Computed values

According to DFT (r2SCAN), Br on the As site in chalcopyrite ZnGeAs2 (1-in-16 replacement) has a lattice constant a of 5.691 Å, a lattice constant c of 11.36 Å, a mean distance from the doped site to its 4 nearest neighbours of 2.767 Å and a change in volume per atom of 2.022 %. According to DFT (r2SCAN), Ag substituting for Cu in YCuF6 (R-3) (1 in 4) has a lattice constant a of 5.201 Å, a lattice constant c of 14.42 Å, a mean distance from the doped site to its 6 nearest neighbours of 2.054 Å and a change in volume per atom of 2.507 %. At the DFT (PBEsol) level, Co3Ni5 (Cmmm) shows a lattice constant a of 6.893 Å, a lattice constant b of 7.008 Å and a lattice constant c of 3.444 Å. At the r2SCAN+D3(BJ) level, Bi_S (next to 3 Mo) in MoS4W (P-6m2) (sublattice concentration 1/16) shows a lattice constant a of 3.178 Å, a lattice constant c of 12.79 Å, a mean distance from the doped site to its 3 nearest neighbours of 2.863 Å and a change in volume per atom of 3.951 %. At the hybrid DFT (HSE06) level, AcCuO6Te (P312) shows a lattice constant a of 5.157 Å and a lattice constant c of 5.394 Å. At the DFT (PBEsol) level, Heusler Co2MnSi shows a lattice constant a of 5.560 Å. Experiment gives it a = 5.66 Å (L2_1). According to r2SCAN+rVV10, Tc_Os in Cl6HOs (C2/m) (sublattice concentration 1/4) has a lattice constant a of 6.168 Å, a lattice constant b of 10.47 Å, a lattice constant c of 6.058 Å, a mean distance from the doped site to its 6 nearest neighbours of 2.323 Å and a change in volume per atom of 0.200 %. According to DFT (r2SCAN), Ca20Hg11In (Cmm2) has a lattice constant a of 11.54 Å, a lattice constant b of 15.05 Å and a lattice constant c of 11.40 Å. At the DFT (r2SCAN) level, Sn_In in Ag2Cl6InNa (R3) (sublattice concentration 1/4) shows a lattice constant a of 6.826 Å, a lattice constant c of 18.24 Å, a mean distance from the doped site to its 6 nearest neighbours of 2.632 Å and a change in volume per atom of 0.954 %. According to DFT (r2SCAN), Se_Te (site 1 of 2) in GaS3Te4Y8 (R-3m) (sublattice concentration 1/8) has a lattice constant a of 8.215 Å, a lattice constant c of 20.91 Å, a mean distance from the doped site to its 6 nearest neighbours of 3.013 Å and a change in volume per atom of -1.266 %. At the DFT (r2SCAN) level, MgV2O6 (C2/m) (remark: doubtful: this method may have relaxed the cell to another structure than the given one) shows a lattice constant a of 9.736 Å, a lattice constant c of 7.010 Å, a density of 3.166 g/cm³ and a β of the conventional cell of 98.17 °. In experiments on it, a = 9.28, b = 3.501, c = 6.731 Å (powder, X-ray diffraction, on the paper's own axes). At the DFT (r2SCAN) level, B_C (next to 3 Hf and 3 W) in C5Hf2Nb2W (R3m) (sublattice concentration 1/20) shows a lattice constant a of 3.199 Å, a lattice constant c of 39.12 Å, a mean distance from the doped site to its 6 nearest neighbours of 2.300 Å and a change in volume per atom of 0.475 %. According to DFT (r2SCAN), O_N (site 7 of 7) in AlB3Ga3N7 (R3m) (14.3% O doping) has a lattice constant a of 2.893 Å, a lattice constant c of 51.70 Å, a mean distance from the doped site to its nearest neighbour of 1.452 Å and a change in volume per atom of 0.331 %. According to hybrid DFT (HSE06), MgSe2TeZn2 (P3m1) has a lattice constant a of 4.194 Å and a lattice constant c of 20.66 Å. At the hybrid DFT (HSE06) level, thortveitite-type scandium pyrosilicate shows a lattice constant a of 6.494 Å, a lattice constant b of 8.513 Å and a lattice constant c of 4.688 Å. Experimentally, it has a = 6.503, b = 8.498, c = 4.682 Å (structure refinement, on the paper's own axes). At the DFT (r2SCAN) level, Sb substituting for Sn in In7Sn2 (P-31m) (1 in 6) shows a lattice constant a of 5.731 Å, a lattice constant c of 8.453 Å, a mean distance from the doped site to its 12 nearest neighbours of 3.349 Å and a change in volume per atom of 0.348 %.